First-principles data

Task: estimate the r²SCAN+rVV10 result for Sr2ZnSbP [P-6m2].
Answer: density 4.64 g/cm³, energy above competing phases 237 meV/atom, cohesive energy 3.22 eV/atom and states at Fermi level 0.50 per eV per atom

Task: estimate the HSEsol result for HgIn4Te3 [P-43m].
Answer: net moment 0.0 μB per atom

Experimentally, ZnCN2 (I-42d) has a band gap of 4.32 eV (indirect gap).
Q: What does HSE give for ZnCN2 [P42/mmc]?
A: The theoretical band gap is 3.9 eV.

Task: estimate the linear response in r²SCAN result for MnP-type PdSi [Pnma].
Answer: electron-phonon coupling λ in r2SCAN 0.36

Q: What does r²SCAN+DMFT at 600 K with a fixed double counting, paramagnetic, with an assumed rate for phonons give for Ti3MnB4 [Pmmm] (remark: with mostly assumed scattering)?
A: The resistivity at 600 K by DMFT is 56 μΩ cm and the Seebeck coefficient at 600 K by DMFT is -19.6 μV/K.

Task: estimate the r²SCAN+rVV10 result for MgPdZn2 [I4/mmm].
Answer: shear modulus 45 GPa and Young's modulus 120 GPa

Q: What does GGA-PBEsol give for the (11-20) surface of ScHf2NbCo8 [R3m] (no spin)?
A: The work function is 4.3 eV.

Experiment gives Li2Ti6O13 (C2/m) a band gap of 3.52 eV (powder).
Task: estimate the r²SCANh result for Li2Ti6O13 [C2/m].
Answer: theoretical least direct gap 4.35 eV, density 3.28 g/cm³ and energy above competing phases 28 meV/atom

Q: What does PBEsol, from the optical spectrum give for V3Sn [Cmcm] (wavelength: 555, thickness: 200)?
A: The plasma energy of the free electrons is 2.95 eV.

Q: What does r²SCAN+rVV10, from the Fermi surface give for Ba2TaS4 [I4/mmm]?
A: The mean plasma frequency is 2.61 eV.

Q: What does r²SCAN+rVV10 give for Dy4SnTe3 [R-3m]?
A: The volume is 29 Å³ per atom.

Task: estimate the r²SCAN result for the (130) surface of Pb3O2Se [Cmcm].
Answer: surface energy 0.2 J/m²

Q: What does r²SCAN give for a NaCu2PSe4(101) slab [I-42m]?
A: The surface energy is 0.2 J/m².

Task: estimate the r²SCAN result for Sc2Pd3Ga [P-3m1].
Answer: root-mean-square Fermi velocity 5.14 10⁵ m/s, plasma frequency along a 4.61 eV, plasma frequency along b 4.61 eV and plasma frequency along c 5.01 eV

Q: What does r²SCAN+rVV10 give for SiTe [Cmc21]?
A: The lowest optical vibration at Γ is 58 cm⁻¹ and the highest vibration at Γ, with the longitudinal shift is 510 cm⁻¹.

Task: estimate the r²SCAN result for Ti4Ir3 [I4/mmm].
Answer: energy of formation -0.8 eV per atom

Task: estimate the r²SCAN+rVV10 result for Tm(SeO3)Cl [Pnma] (remark: 4f moments left out).
Answer: net moment 0.0 μB per atom

Q: What does r²SCAN give for a Ca3GeN3(01-12) slab [R-3]?
A: The surface energy is 1.0 J/m².

Q: What does r²SCAN+rVV10 give for hexagonal LiBeSb?
A: The lattice thermal conductivity along a at 300 K by the Boltzmann equation in r2SCAN is 9.78 W/(m K), the lattice thermal conductivity along b at 300 K by the Boltzmann equation in r2SCAN is 9.78 W/(m K), the lattice thermal conductivity along c at 300 K by the Boltzmann equation in r2SCAN is 11.93 W/(m K), the free path beyond which half of the heat is carried at 300 K by the Boltzmann equation in r2SCAN is 43.8 nm, the mean lattice thermal conductivity with one isotope of each element at 300 K by the Boltzmann equation in r2SCAN is 10.72 W/(m K) and the share of the heat-carrying phonons' scattering that is by four-phonon collisions at 300 K by the Boltzmann equation in r2SCAN is 17.0 %.

Task: estimate the r²SCAN result for the (111) surface of Ag2HgSiO4 [Fmm2].
Answer: surface energy 0.6 J/m²

Q: What does r²SCAN give for Sr2RhO4 [I4/mmm]?
A: The energy of formation is -2.2 eV per atom.

Task: estimate the r²SCAN result for BaTi2O5 [Cmcm] (gap: HSE06, wavelength: 589, thickness: 500).
Answer: theoretical Kane energy of the transition across the least direct gap 0.00 eV

Task: estimate the Boltzmann equation in r²SCAN result for CuAlTeS [Cc].
Answer: share of the lattice thermal conductivity that is tunnelling between modes in r2SCAN at 300 K 1.18 %, ratio of the best direction's lattice thermal conductivity to the worst's at 300 K by the Boltzmann equation in r2SCAN 1.31, lattice thermal conductivity in its worst direction at 300 K by the Boltzmann equation in r2SCAN 6.11 W/(m K), mean width of the phonons, as a share of their frequency, in r2SCAN at 300 K 2.2 % and mean lattice thermal conductivity at 300 K by the Boltzmann equation in r2SCAN 6.91 W/(m K)

Task: estimate the r²SCAN result for Lu5SbTe5 [C2/m].
Answer: density 8.28 g/cm³, energy above competing phases 5 meV/atom, cohesive energy 4.66 eV/atom and states at Fermi level 0.30 per eV per atom

Q: What does r²SCAN give for Be5Te3Se2 [I-4m2]?
A: The electronic permittivity by r2SCAN is 6.42.

Q: What does r²SCAN give for a La3BiO6(0001) slab [R-3] (remark: may be polar)?
A: The surface energy is 0.8 J/m².

Q: What does r²SCAN give for DyZrSn [P4/nmm]?
A: The volume is 26 Å³ per atom.

Task: estimate the r²SCAN result for HfMn6GaSn5 [P-6m2].
Answer: volume 18 Å³ per atom

Task: estimate the r²SCAN result for a sulvanite-type Cu3TaSe4(100) slab.
Answer: surface energy 0.5 J/m²

Q: What does HSE06, on the structure from r²SCAN, of the electrons alone, at long wavelengths give for ZrNb3O6 [R-3]?
A: The birefringence in HSE06 is 0.032 and the refractive index in HSE06 is 2.411.

Q: What does r²SCAN, with independent particles give for Hf3ZrO [Cm]?
A: The film's extinction coefficient k at 365 nm is 2.78 and the film's refractive index n at 365 nm is 2.15.

Task: estimate the r²SCAN result for W3B [Cmcm].
Answer: density 17.62 g/cm³, energy above competing phases 77 meV/atom, cohesive energy 7.65 eV/atom and states at Fermi level 0.49 per eV per atom